Computed values

Compound	Space group	Case	Theory	Remark	Result	lab value
Mg₈Au₃Sn₂	Cmmm, orthorhombic	(010) face, 13.7 Å film	TM	-	E_vac − EF 4.39 eV	-
Nb2V5Mo5	C2/m	neutral V vacancy (next to 6 Mo, 4 Nb and 4 V), 36-atom cell	r²SCAN	-	density of states within about 0.4 eV of the Fermi energy 0.951 states/eV per atom	-
La3Zn8In3	C2/m	neutral La-on-In antisite (8-fold site), 28-atom cell, from the pure elements	r²SCAN	-	defect formation energy 0.86 eV	-
Sr2Ir3AgSn4	P-4m2	Cu substituting for Ag, 1 in 4	GGA-PBEsol	-	density of states within about 0.4 eV of the Fermi energy 0.601 states/eV per atom	-
Cr₂Rh₃Pt₄	C2/m, monoclinic	-	TM	not the ground state	density of states within about 0.2 eV of the Fermi energy 1.154 states/eV per atom; spin polarisation in the vicinity of the Fermi level 26.31 %; largest atomic spin magnetic moment 2.503 μB	-
MgZrN₂	Pnma, orthorhombic	(100) face, 9.6 Å film	HISS	-	electron affinity χ 1.82 eV	-
2H-MoTe2	P63/mmc	Ag substituting for Mo, 1 in 8	BEEF-vdW	doubtful: the moment doesn't fit the electron count, so bands are partly filled on this k-mesh	theoretical occupied-unoccupied gap 0.000 eV	-
ZrCoC	P-62m, hexagonal	neutral Co vacancy defect (v(Co)), 27-atom cell	r²SCAN	-	average outward movement of the atoms coordinating the defect site -0.003 angstrom; maximum change in position of a host atom 0.239 angstrom	-
Y₃Ru₂Ge₄	C2/m, monoclinic	(010) face, 6.4 Å film	r²SCAN	-	mean nearest-neighbour distance 2.590 angstrom; separation of the film's two opposite outermost atomic planes 4.578 angstrom; minimum nearest-neighbour distance 2.347 angstrom	-
CaNi4Sn2	I4/mcm	(101) surface, 5.4 Å film	DFT-LDA	-	density of states within about 0.2 eV of the Fermi energy 0.848 states/eV per atom	-
CdNiC₂O₆	R-3, rhombohedral	-	DFT-LDA	-	largest atomic spin magnetic moment 1.556 μB	-
MgMn2O8	P-3m1	-	r2SCAN+D3(BJ)	-	CBM effective mass 3.09 m0	-
Sn2GeSi3N8	R3m	-	r²SCAN	-	theoretical width of the largest electronic gap close to EF 1.976 eV; theoretical occupied-unoccupied gap 1.976 eV	-
RaSrS₂	R-3m, rhombohedral	P incorporated on the S sublattice (P(S)), 1 in 14	r²SCAN	-	net magnetic moment of the simulation cell (spin only) 0.998 μB; largest atomic spin magnetic moment 0.324 μB	-
orthorhombic KCN	Pmmn, orthorhombic	(001) face, 10.5 Å film	DFT-LDA	-	theoretical Eg (direct) 4.576 eV	-
Mg₂Cd₂ZnS₃Se₂	Cm, monoclinic	-	HSE	-	mass per unit volume 4.019 g/cc; mean nearest-neighbour distance 2.458 angstrom; a 13.65 angstrom; b-axis lattice constant 4.098 angstrom; lattice parameter c 10.09 angstrom; cell angle beta (conventional cell) 119.8 degrees	-
Ti4MnCo5	P4/mmm	-	SevenNet-0 (machine-learned potential)	-	bulk modulus 132 GPa	-
Nb4MoS10	R3m	neutral Nb vacancy (site 3 of 4), 45-atom cell	HSE06+D3(BJ)	-	density of states within about 0.4 eV of the Fermi energy 0.405 states/eV per atom	-
alpha-Sn	Fd-3m	Y substituting for Sn, 1 in 32	HSEsol	doubtful	density of states within about 0.4 eV of the Fermi energy 0.182 states/eV per atom	-
Ni₂CuAl₂	P3m1, trigonal	(11-20) face, 5.9 Å film	GGA-PBEsol	-	E_vac − EF 4.71 eV	-
SrCaPI	R3m	neutral Sr vacancy, 28-atom cell	r²SCAN	-	average outward movement of the atoms coordinating the defect site 0.061 angstrom; maximum change in position of a host atom 0.092 angstrom	-
CsNa2TaS4	I-42m	Cd substituting for Na, 1 in 8	DFT-LDA	doubtful	net magnetic moment of the simulation cell (spin only) 0.000 μB; largest atomic spin magnetic moment 0.000 μB	-
TiAgAl₃	R3m, rhombohedral	neutral Ti-on-Al antisite defect (Ti(Al)) (next to 9 Al and 3 Ti), 35-atom cell	r²SCAN	-	average outward movement of the atoms coordinating the defect site 0.009 angstrom; maximum change in position of a host atom 0.079 angstrom	-
NbIrZn	P-62m, hexagonal	-	r²SCAN	-	a 7.399 angstrom; lattice parameter c 2.891 angstrom	-
Mn2Fe5Co	I4mm	(100) surface, 9.8 Å film	GGA-PBEsol	-	mean nearest-neighbour distance 2.381 angstrom; separation of the film's two opposite outermost atomic planes 7.929 angstrom; minimum nearest-neighbour distance 2.332 angstrom	-
ordered Ta₀.₅Nb₀.₅N	P-62m, hexagonal	-	HSE	-	theoretical energy band gap 0.00 eV	-
CaSn₂Ge₂O₉	C2, monoclinic	-	r²SCAN	-	V/N 13.6 Å^3/atom	-
Mo₂Cr₃Fe	R-3m, rhombohedral	Pb incorporated on the Mo sublattice (Pb(Mo)), 1 in 8	r²SCAN	-	spin polarisation in the vicinity of the Fermi level -9.53 %; net magnetic moment of the simulation cell (spin only) 10.74 μB; largest atomic spin magnetic moment 2.468 μB	-
As2Se3	C2/m	Pd substituting for As (6-fold site), 1 in 12	r2SCAN+rVV10	-	a 13.50 angstrom; b-axis lattice constant 3.733 angstrom; lattice parameter c 9.471 angstrom; mean dopant–neighbour distance over the 6 closest atoms 2.584 angstrom; volume change per atom -1.715 %	-
β-CuCNS	P6₃mc, hexagonal	-	DD-r2SCANH	-	theoretical width of the largest electronic gap close to EF 3.811 eV; theoretical occupied-unoccupied gap 3.811 eV	band gap 3.6 eV
Fe2Co2Ni	I4mm	-	r²SCAN	-	magnetic moment per atom 1.99 μB per atom	-
orthorhombic SrHfO₃	Pnma, orthorhombic	Ca incorporated on the Hf sublattice (Ca(Hf)), 1 in 8	MS0	doubtful: it includes the strain energy of another functional's geometry	substitution energy E_sub 8.13 eV	-